Simulation summary

GaIr₃Se₅ (space group Pmn2₁, #31); HSE; calculated bandgap energy: 0.67 eV
Br₄V (space group P4̄3m, #215); r²SCAN+U+rVV10; formation enthalpy: -0.76 eV/atom
BLiO₄Si (space group I4̄, #82); r²SCAN+D4; V/N: 9.3 Å³/atom; vs lab value: volume = 9.29 Å³/atom (diffraction)
CaN₂Zr (space group I4₁/amd, #141); GGA-PBE; magnetic moment: 0.00 μB/atom
Cs3MnF6 (space group I4/mmm); HSE; band gap narrowing due to parallel spin alignment (HSE06): 0.01 eV; HSE06 band gap in the ferromagnetic state: 3.47 eV
InMnO₃ (space group Pnma, #62); r²SCAN+U; V/N: 10.9 Å³/atom
LaMnNiO₆Y (space group P1̄, #2); r²SCAN; D_calc: 6.46 g/cm³; energy above the convex hull of competing phases: 21 meV atom⁻¹; cohesive energy E_c: 6.13 eV/atom
CoHf₄Zn₃ (space group Im3̄m, #229); r²SCAN; D_calc: 11.63 g/cm³; energy above the convex hull of competing phases: 38 meV atom⁻¹; cohesive energy E_c: 4.57 eV/atom; electronic DOS g(E_F): 0.59 per eV per atom